Computed values

Compound, Symmetry, Case, Theory, Remark, Calculated band gap [eV], experiment
GeHf2O8Si, #82, "+3% uniaxial strain along [100], other dimensions held", DFT-PBEsol, -, 4.27, -
Al2CaO6Zr, #121, at 5 GPa, HSE06@PBE, -, 4.66, -
zinc-blende SZn, #216, -, DFT-PBE, -, 2.00, "band gap 3.6 eV (β, 0 K)"
C4CrMoW2, #8, -, DFT (LDA), -, 0.00, -
Br6CeLa, #174, +3% uniaxial strain along [0001], DFT-HSE06, -, 4.02, -
MoO6W, #74, -, HSE06@PBE, -, 1.80, -
GeSiO4, Cmmm, "+2% biaxial strain in the (100) plane, other dimensions held", HSE06@PBE, -, 4.37, -
β-GaHO2, -, -, HSE06@PBE, -, 4.58, "GaHO2 (Pnma): band gap 4.9 eV (nanostructure, UV-vis absorption)"
Cs2Tl2I3Cl3, R3m, -1% biaxial strain in the (0001) plane, DFT-PBEsol, -, 0.46, -
MoS8TaW2, #25, -2% uniaxial strain along [100], rev-vdW-DF2, -, 0.00, -
AlN4ScY2, #99, -, DFT-PBE, -, 0.27, -
AlGaN2, #156, -, GW (G0W0 from PBE), -, 4.06, -
CaCd2Sb2, #164, -, GW (G0W0 from PBE), "doubtful: the step to a band edge, which was taken from another method's bands, may not hold here", 0.50, -
MoO3, -, "2D sheet, +1% biaxial strain in its plane", HSE06@PBE, -, 3.64, -
Co3Fe4Ni, #65, -, DFT-PBE, -, 0.00, -
AgI, F-43m, +3% biaxial strain in the (001) plane, PBE+D4, -, 1.28, "unstrained AgI (zincblende, F-43m): band gap 2.8 eV"
NaNbO3, #221, -, DFT-r2SCAN, -, 2.05, "optical gap 3.29 eV (cubic, powder, polymerised gel synthesis, UV-visible absorption)"
GeHf2NbO8, #38, -, DFT-PBE, -, 0.00, -
Ca4Bi2O, I4/mmm, -, LDA (VWN), -, 0.77, -
GaIn3S2Se2, #156, -1% biaxial strain in the (0001) plane, HSE06@PBE, -, 1.45, -
cubic perovskite O3PbSn, -, -, HSE06@PBE, -, 2.65, "O3PbSn (Fd-3m): band gap 2.8 eV (powder, UV-vis diffuse reflectance)"
Ga3As2Sb, Pm, -, AM05, -, 0.00, -
BiCuMn2Te4, #8, -, DFT-PBE, -, 0.00, -
Al3As2Ga5Sb6, #6, +1.6% uniaxial strain along [010], DFT-PBEsol, -, 0.00, -
Al2HfO6Pb, #123, -, HSE06@PBE, -, 3.51, -
Ag2GePd, #156, at 5 GPa, DFT-PBE, -, 0.00, -
Al2Mg3O6, #160, at 12 GPa, DFT-r2SCAN, -, 4.87, -
MoSi2-type AlCr2, -, "+2% uniaxial strain along [110], other dimensions held", RPBE, -, 0.00, -
Bi2SeTe2, -, "2D sheet, +1% uniaxial strain in its plane, at right angles to a shortest lattice vector", HSE06@PBE, -, 1.45, -
KLaO6Ti2, #123, +2.4% biaxial strain in the (001) plane, GW (G0W0 from PBEsol), -, 3.19, -
BiISe, #62, -0.8% uniaxial strain along [010], DFT (LDA), -, 1.34, unstrained BiISe (Pnma): optical gap 1.28 eV (optical absorption)
MgZn6O7, Cm, +1.5% biaxial strain in the (001) plane, PBE0@PBE, -, 3.26, -